We ran B3LYP on tetragonal ordered Mg0.4Cd0.2Hg0.4Se [I-4m2] and found that its calculated Eg is 1.7 eV.
We ran WC on trigonal LuYO3 [P3m1] and found that its calculated Eg is 4.2 eV.
We ran DFT (LDA) on trigonal Zr2MoN3 [P-3m1] (uniaxial ε_[0001] = -2.4%, ε⊥ = 0) and found that its calculated Eg is 0.0 eV.
In the lab, In0.25Ga0.75N (alloy, P63mc) shows a band gap of 2.55 eV (film, 105 nm, 295 K, optical transmission). When monoclinic ordered In0.25Ga0.75N [Cm] (+3% biaxial strain in (100), no Poisson relaxation) is calculated with r2SCAN+rVV10, the calculated Eg is 1.1 eV.
When CaLu2CrO6 [R-3] (on the lattice of CaLa2CrO6) is calculated with DFT-PBE, the calculated Eg is 0.0 eV.
Experimentally, unstrained SiC (phase not stated) has a band gap of 2.3 eV (298 K, one of two polymorphs). When 19H-silicon carbide [P3m1] ([0001] axis strained uniaxially by +4.5%) is calculated with HSE06@PBE, the calculated Eg is 2.7 eV.
When orthorhombic ordered Sn0.5Ge0.25Si0.25O2 [Cmmm] ([001] axis strained uniaxially by +2.4%) is calculated with HSE06@PBE, the calculated Eg is 3.1 eV.
We ran rSCAN on orthorhombic ordered Sc0.5In0.25Al0.25N [Pmmm] (at 5 GPa) and found that its calculated Eg is 1.2 eV.
We ran r2SCAN+rVV10 on tetragonal Ba2ZrTaO6 [P4/mmm] and found that its calculated Eg is 0.0 eV.
When unstrained GeTe (R3m) is measured, the optical gap is 0.5 eV. We ran HSE06@PBE on alpha-GeTe [R3m] (-0.75% biaxial strain in the (0001) plane) and found that its calculated Eg is 0.6 eV.
We ran revPBE on gamma-germanium(IV) nitride [Fd-3m] (biaxial ε∥ = +1.5%, (001) plane) and found that its calculated Eg is 2.0 eV.
We ran DFT (LDA) on monoclinic BiTaSe4 [P2/m] and found that its calculated Eg is 0.0 eV.
When tetragonal Ga2AlP3 [I-4m2] is calculated with PBEsol+D3(BJ), the calculated Eg is 1.5 eV.
When In2GaAlAs4 [I-4] is calculated with DFT-PBEsol, the calculated Eg is 0.4 eV.
We ran PBE+D3(BJ) on rhombohedral NaInSe2 [R-3m] and found that its calculated Eg is 1.0 eV.
We ran DFT-r2SCAN on monoclinic TaNbO5 [Cm] (biaxial ε∥ = -1.5%, (001) plane) and found that its calculated Eg is 3.4 eV.
We ran DFT (LDA) on tetragonal TiMoRh3Co3 [P4mm] (+1.6% biaxial strain in (001), no Poisson relaxation) and found that its calculated Eg is 0.0 eV.
When orthorhombic Fe4Ni [Fmmm] (biaxial ε∥ = -1%, (001) plane) is calculated with WC, the calculated Eg is 0.0 eV.
We ran DFT-r2SCAN on an isolated sheet of platinum ditelluride and found that its calculated Eg is 0.8 eV.
We ran HSE06@PBE on trigonal ordered Cd0.5Mg0.5Te [P3m1] (biaxial ε∥ = +1.6%, (0001) plane) and found that its calculated Eg is 2.0 eV.
When Mg2TlAlCl8 [Cmmm] (at 1.5 GPa) is calculated with HSE06@PBE, the calculated Eg is 2.8 eV.
When an isolated sheet of chromium(III) oxychloride is calculated with DFT (LDA), the calculated Eg is 0.4 eV.
When trigonal ordered Ga0.5Al0.5N [P3m1] is calculated with HSE06@PBE, the calculated Eg is 3.9 eV.
We ran PBE+D3(BJ) on orthorhombic ordered Ge0.5Si0.5SbCl [Pmm2] (in the GeSiAs2Cl2 lattice) and found that its calculated Eg is 0.0 eV.
When monoclinic ordered Ge0.5Si0.5SSe [C2] is calculated with mBJ, the calculated Eg is 2.3 eV.
We ran PBE0 on orthorhombic ordered PbZr0.5Ti0.5O3 [Amm2] ([100] axis strained uniaxially by +1%) and found that its calculated Eg is 4.0 eV.
When rhombohedral LaSb5O12 [R-3m] (+2.4% biaxial strain in (0001), no Poisson relaxation) is calculated with HSEsol, the calculated Eg is 4.2 eV.
We ran DFT-PBE on monoclinic ordered Sn0.25Ge0.375Si0.375 [Cm] and found that its calculated Eg is 0.0 eV.
When Cd0.5Zn0.5Se (alloy, F-43m) is measured, the band gap is 2.1 eV (experimental value quoted from Adachi's 2009 compilation). We ran DFT-PBE on trigonal ordered Cd0.5Zn0.5Se [P3m1] and found that its calculated Eg is 0.6 eV.
When TiNbSi2 [Cmmm] (-2.4% biaxial strain in the (001) plane) is calculated with LAK, the calculated Eg is 0.0 eV.
We ran optB88-vdW on trigonal ordered HfS0.5Se0.5Te [P3m1] (10% unlike-species pairs, P3m1 ordering) and found that its calculated Eg is 0.0 eV.
We ran HSE06@PBE on Sr2AlBiO6 [Fm-3m] (at 6 GPa) and found that its calculated Eg is 2.3 eV.